First-principles data

According to PET-OMat-S (machine-learned potential), GaRuV (P63/mmc) (using the VNiGa cell parameters) has a G_H of 40.63 GPa, a VRH Young's modulus of 116.5 GPa, a C11 of 460.3 GPa, a C12 of 313.7 GPa, a C13 of 152.1 GPa and a C33 of 474.9 GPa.

According to PET-OMat-S (machine-learned potential), MnFe3Ge4 (R3) has a ΔE_f of -0.10 eV/atom.

At the PBE0-1/3 level, YSiO (R-3m) shows a calculated bandgap energy of 2.26 eV.

According to rVV10, MoWNbS6 (P3m1) has a bulk modulus B of 58 GPa.

Experimentally, CClN (Pmmn) at ambient pressure has a highest zone-centre phonon of 2210 cm⁻¹ (polycrystal, 78 K, Raman). According to r²SCAN+D3(BJ), CClN (Pmmn) (pressure: 4.5 GPa) (remark: without LO-TO splitting) has a top zone-centre optical mode of 2283 cm^-1.

At the r²SCANh level, SnF4 (C2/c) shows a calculated bandgap energy of 5.19 eV.

At the PBEsol+DMFT level, InNiLa2Mg (P4/mmm) shows a largest lasting magnetic moment of any d shell in the paramagnetic regime of 0.030 μB, a maximum instantaneous local moment of a d shell of 0.948 μB and a quasiparticle mass renormalisation of 1.018.

According to r2SCAN, SnPd3Ag2 (C2/m) has a ΔE_f of -0.31 eV/atom.

According to LDA, CoCl3 (C2/m) has a volume of 18.6 Å3/atom.

Measurements on unstrained Tl3Y (L1_2, Pm-3m) find a band gap of 0 eV (a metal, no gap). At the HSE06 level, L12 Tl3Y (using the UTl3 cell parameters) shows a calculated bandgap energy of 0.00 eV.

At the LDA level, HgGeSe (Pmn21) (+2.4% isotropic strain within the (001) plane) shows an average in-plane stress (tensile positive) of 1.990 GPa.

At the MACE-MPA-0 (machine-learned potential) level, Ni2Co3Nb (P4/mmm) shows a G_H of 80.71 GPa, a VRH Young's modulus of 213.7 GPa, a C11 of 332.7 GPa, a C12 of 103.1 GPa, a C13 of 179.7 GPa and a C33 of 230.1 GPa.

According to PBEsol, ilmenite-type MgGeO3 (R-3) (-0.5% uniaxial strain along [0001]) has an electron band mass of 0.33 m0.

According to SevenNet-0 (machine-learned potential), GdCd2 (Fd-3m) (remark: without LO-TO splitting) has a top zone-centre optical mode of 152 cm^-1.

According to r²SCAN+D3(BJ), Bi4Se3 (R-3m) has a density of 8.255 g/cm^3, an average nearest-neighbour interatomic distance of 2.941 Å, an a-axis length of 4.261 Å, a cell length c of 82.36 Å and an average distance from the Bi site to its first coordination shell of 2.989 Å.

At the PBEsol level, CoPt7 (I4/mmm) shows a magnetic moment of 0.44 μ_B/atom.

According to LDA, Sn2Mn (I4/mcm) has a magnetic moment of 0.60 μ_B/atom.

According to HSE06, PbSnBe2As4 (I-4) (pressure: 2 GPa) has a volume of 21.9 Å3/atom.

According to r2SCAN, Al2Ga2NP3 (P3m1) has a bulk modulus B of 102 GPa.

At the PET-OMat-S (machine-learned potential) level, Al6CrZr (P4/mmm) shows a G_H of 83.18 GPa, a VRH Young's modulus of 196.6 GPa, a C11 of 193.2 GPa, a C12 of 64.50 GPa, a C13 of 50.02 GPa and a C33 of 210.6 GPa.

At the MACE-MPA-0 (machine-learned potential) level, MnNi3Y2Ge4 (P-4m2) shows a ΔE_f of -0.64 eV/atom.

At the r²SCAN+rVV10 level, Sn6H18F2N2Pd (C2/m) (remark: doubtful) shows an electron band mass of 0.81 m0.

Experimentally, SbO2IF8 (P21/c) at ambient pressure has a volume of 14.60 Å³/atom (diffraction). According to PET-MAD-S 1.6+D3(BJ) (machine-learned potential), SbO2IF8 (P21/c) (at 6 GPa) has a volume of 11.4 Å3/atom.

According to PBEsol+D3, MgCaRb2Sb2 (P-4m2) has an electron band mass of 0.15 m0.

According to PBEsol, MoMn3O6 (R-3) has a magnetic moment of 1.20 μ_B/atom.

According to r2SCAN, AlRh2Ta (P4/mmm) (-1% uniaxial strain parallel to [110]) has a DOS within ~0.2 eV of E_F of 0.470 states/eV per atom, a mean Fermi velocity ⟨v_F⟩ of 6.306 10⁵ m/s, a strain energy of 1.019 meV atom⁻¹ and a uniaxial stress (+ tensile, − compressive) of -2.386 GPa.

At the BEEF-vdW level, Co4Mn3Ge (Cmcm) shows a magnetic moment of 1.63 μ_B/atom.

When unstrained MnNi (Pm-3m) is measured, the volume is 13.23 Å³/atom (diffraction). According to r2SCAN, B2 MnNi (+1% isotropic strain within the (001) plane) has a volume of 12.6 Å3/atom.

At the MACE-MPA-0 (machine-learned potential) level, Ni5HfY4 (P4/mmm) (remark: without LO-TO splitting) shows a top zone-centre optical mode of 156 cm^-1.

At the HSE06 level, Hf2CN4 (P-3m1) shows a volume of 12.3 Å3/atom.

According to SevenNet-0 (machine-learned potential), NbCu2CoAl2 (Pmma) has a ΔE_f of -0.27 eV/atom.

At the MACE-MPA-0+D3(BJ) (machine-learned potential) level, SnTiHfS6 (R-3) (R-3-type order, 100% pairs of dissimilar atoms) (remark: doubtful: it relaxed to a cell whose proportions differ from the given one's by over 8%) shows a ΔE_f of -1.17 eV/atom.